DFT results

ordered Hf0.5Zr0.5Se2, two-dimensional structure, isotropic in-plane strain of +3% by HSE06@PBE -> electron affinity χ 4.6 eV
beta-trisilicon tetranitride, uniaxially strained by -1.2% along [1-100] by GFN1-xTB (tight binding) -> cell volume per atom 11 Å3/atom [experimental value: unstrained Si3N4 (P63/m): volume 10.40 Å³/atom (295 K, diffraction)]
GST-124 (#119), at 2 GPa by PBEsol -> cell volume per atom 30 Å3/atom
ordered KTa0.5Nb0.5O3 (#225) by PBEsol (remark: doubtful) -> shortest distance between niobium and a neighbouring atom 1.993 Å
LiIn2 (#164) by PET-OMat-S (machine-learned potential) -> E_f -0.2 eV/atom
CoCu (#67) by PBE -> E_f 0.1 eV/atom
VMn2Al4 (Cmmm) by PBE -> unit-cell edge length a 5.196 Å, cell length b 8.061 Å, c 4.811 Å
ordered Sn0.25Ge0.75Te (#12), uniaxially strained by -3.6% along [100] by LDA -> calculated band gap Eg 0.0 eV